Simulation summary

4Hc-tantalum(IV) selenide, ultrathin sheet, 4L | LDA | work function: 5.71 eV [expt.: TaSe2 (P63/mmc): work function = 5.5 eV (film, 4 layers, in-situ ultraviolet photoemission)]
Al$_2$Cu, thin (110)-oriented layer, ~12 Å thick | PBEsol | work function: 4.54 eV
Co$_2$NiSi$_6$(100) surface in I4/mmm, 3.8 Å thin film | PBE | work function: 4.71 eV
ZrTi2N3 in Immm, (010) surface, 6.6 Å film | PBEsol | work function: 2.63 eV
copper monoxide (CuO) in P4$_2$/mmc, (101) slab, 10.3 Å thin film | PBE+U | work function: 5.10 eV [expt.: CuO (tenorite, C2/c): work function = 5.3 eV]
HfSi, (100) film, about 14 Å thick | optB88-vdW | work function: 3.19 eV
NbSiAs in P4/nmm, (100) surface, 3.5 Å film | r²SCAN | work function: 4.30 eV
AuAg$_3$, thin (111)-oriented layer, around 10 angstroms thick, outermost silver swapped out for zinc | PBE | work function: 4.56 eV
fcc Ca in Fm-3m, (110) surface, 9.8 Å film | PBEsol | work function: 2.54 eV [expt.: Ca (Fm-3m): work function = 2.76 eV (thermionic)]
HfZrC$_2$(110) surface in P4/mmm, 7.0 Å thin film | PW91 | work function: 3.81 eV
Sc$_2$In$_2$AlN$_5$(100) surface in C2/m, 13.7 Å thin film | PBEsol | work function: 5.09 eV
hcp metallic silver(11$\bar{2}$0) surface in P6$_3$/mmc, 4.4 Å thin film | LDA | work function: 4.69 eV [expt.: Ag (Fm-3m): work function = 4.6 eV]
hcp copper(0001) surface, 16.5 Å thin film | PBEsol | work function: 4.89 eV [expt.: Cu (Fm-3m): work function = 4.4 eV (clean surface)]
tetragonal LaC2 in I4/mmm, (110) surface, 5.6 Å film | PBE | work function: 2.22 eV
Ni3Sn in P63/mmc, (0001) surface, 6.3 Å film | PBE | work function: 4.54 eV
L10 AuCu(110) surface, 16.0 Å thin film | PBE | work function: 4.77 eV
Hf$_3$TiCN$_3$(110) surface in P4mm, 11.3 Å thin film | r2SCAN+rVV10 | work function: 2.53 eV
SrAl4, (100) film, about 9 Å thick, with Ba for the outermost Sr | PBE+D4 | work function: 3.53 eV
PdNiInSb, thin (100)-oriented layer, around 7 Å in thickness, indices relative to the ordered structure's axes, outermost In exchanged for Sn | optB86b-vdW | work function: 4.57 eV
omega-phase titanium(11$\bar{2}$0) surface, 4.6 Å thin film | r²SCAN | work function: 3.81 eV [expt.: Ti (P63/mmc): work function = 4.2 eV (photoelectric emission)]
HfCoNiSi$_2$(100) surface in I$\bar{4}$m2, 3.7 Å thin film | LDA | work function: 4.41 eV
trigonal tellurium(0001) surface, 8.0 Å thin film | WC | work function: 4.55 eV [expt.: Te (P3121): work function = 4.8 eV (photoelectric)]
Co$_2$Pd(110) surface in I4/mmm, 9.2 Å thin film | PBEsol | work function: 4.91 eV
TiReFeCo(110) surface in P4mm, 6.2 Å thin film | LDA | work function: 4.92 eV